C21H21NO (P1): theory against experiment

Volume: calculated: r²SCAN+rVV10 8.82 Å³/atom | expt.: 9.64 Å³/atom (293 K, diffraction)